Computed values

Q: What does SevenNet-l3i5 (machine-learned potential) give for hexagonal Bi1 Ca2 Li2 Sb1 [#187]?
A: The volume is 26 Å³ per atom.

Task: estimate the MS0 result for Na2MgZrS4 [P2/m].
Answer: hole effective mass (harmonic mean over directions) 0.672 mₑ

Q: What does SevenNet-0 (machine-learned potential) give for cubic Co2 Mn1 [#227] (remark: without LO-TO splitting)?
A: The highest optical phonon frequency at Γ is 393 1/cm.

Task: estimate the PET-OMAD-S (machine-learned potential) result for tetragonal C1 Ge1 Sn2 [#122].
Answer: E$_{form}$ 0.5 eV per atom

Q: What does HSEsol give for tetragonal Ba2 O4 Y1 [#139]?
A: The calculated electronic band gap is 0.0 eV.

Q: What does DFT (PBEsol) give for MnP-type NiSi [#62] (+2.25% uniaxial strain along [010])?
A: The electron-phonon coupling constant λ is 0.186 and the mean free path of electrons at room temperature is 17.14 nm.

Task: estimate the PBEsol+SOC result for B2 MnPd (-2% biaxial strain in the (110) plane) (remark: not the ground state).
Answer: magnetic moment 2.2 μB/atom

Q: What does DFT (PBEsol) give for hexagonal Al2 Ba1 Rh3 [#191]?
A: The single-crystal elastic constant C33 is 183.2 GPa, the single-crystal elastic constant C44 is 65.08 GPa, the free-carrier plasma energy averaged over all directions is 5.115 eV, the free-carrier plasma energy in the ab plane is 3.541 eV, the c-axis unscreened plasma energy is 7.309 eV and the (ρλ)_avg over directions is 13.50 10⁻¹⁶ Ω m².

Q: What does DFT (PBEsol) give for tetragonal Cu1 Ga2 Ir2 Mn1 Ti2 [#115]?
A: The lowest zone-center optical phonon frequency (negative if imaginary) is 93.90 1/cm.

In the lab, InGa3N4 (alloy, P63mc) shows a band gap of 2.55 eV (film, 105 nm, 295 K, optical transmission).
Q: What does HLE17 give for InGa3N4 [R3m] (+0.75% shear strain between [1-100] and [11-20])?
A: The calculated direct band gap is 1.026 eV.

Q: What does r2SCAN+D3(BJ) give for monoclinic Se1 Te1 W1 [#6]?
A: The lattice parameter along the a axis is 5.895 Å, the length of lattice vector b is 3.413 Å, the c-axis lattice parameter is 7.202 Å, the crystallographic density D$_{x}$ is 9.204 g cm⁻³, the ⟨d$_{NN}$⟩ is 2.592 Å and the average nearest-neighbor distance around Se (CN = 3) is 2.535 Å.

Q: What does HSE06 hybrid DFT give for tetragonal Ca4 Ga1 Sb1 [#123]?
A: The calculated electronic band gap is 0.0 eV.

Task: estimate the HSE06 hybrid DFT result for PtCoO$_{2}$ delafossite (+2.4% biaxial strain in the (0001) plane).
Answer: lowest zone-center optical phonon frequency (negative if imaginary) 167.9 1/cm

Q: What does HSE06 hybrid DFT give for tetragonal Au1 Cd1 Cu1 Si1 Te4 [#82]?
A: The E$_{form}$ is -0.3 eV per atom.

Q: What does vdW-DF-cx give for tetragonal Se1 Te1 Zn2 [#122]?
A: The average electron effective mass is 0.08 mₑ.

Task: estimate the MEAM (force field) result for tetragonal Pt1 V1 [#123] (+2% uniaxial strain along [001]) (remark: without LO-TO splitting).
Answer: highest optical phonon frequency at Γ 256 1/cm

Task: estimate the HSE06 hybrid DFT result for hexagonal Ag5 Ca1 [#191].
Answer: DOS within ~0.2 eV of E$_{F}$ 0.304 states/eV per atom

Experiment gives La2 O3 (Ia-3) a volume of 18.62 Å³/atom (diffraction).
Task: estimate the SevenNet-0+D3(BJ) (machine-learned potential) result for orthorhombic La2 O3 [#62].
Answer: volume 16 Å³ per atom

Task: estimate the mBEEF result for trigonal Ba1 H2 In2 [#164].
Answer: E$_{form}$ -0.4 eV per atom

Q: What does HSE06 hybrid DFT give for tetragonal In5 P1 Sb4 [#82]?
A: The volume is 33 Å³ per atom.

Q: What does TPSS give for monoclinic Bi3 In6 Se1 Te2 [#12]?
A: The calculated electronic band gap is 0.0 eV.

Task: estimate the PET-MAD-S 1.6 (machine-learned potential) result for IrPd3 [I4/mmm].
Answer: E$_{form}$ 0.1 eV per atom

As measured, In2Si2O7 (C2/m) has a = 6.626, b = 8.604, c = 4.707 Å (single crystal, 300 K, single-crystal X-ray diffraction, on the paper's own axes) and a density of 5112 kg/m³.
Task: estimate the r2SCAN meta-GGA result for In2Si2O7 [C2/m].
Answer: lattice parameter along the a axis 6.650 Å, length of lattice vector b 8.634 Å, c-axis lattice parameter 4.711 Å, crystallographic density D$_{x}$ 5.009 g cm⁻³, ⟨d$_{NN}$⟩ 1.715 Å and angle between the a and c axes of the conventional cell 102.8 °

Task: estimate the HSE06 hybrid DFT result for trigonal Bi2 Ca1 O6 [#162].
Answer: calculated electronic band gap 2.8 eV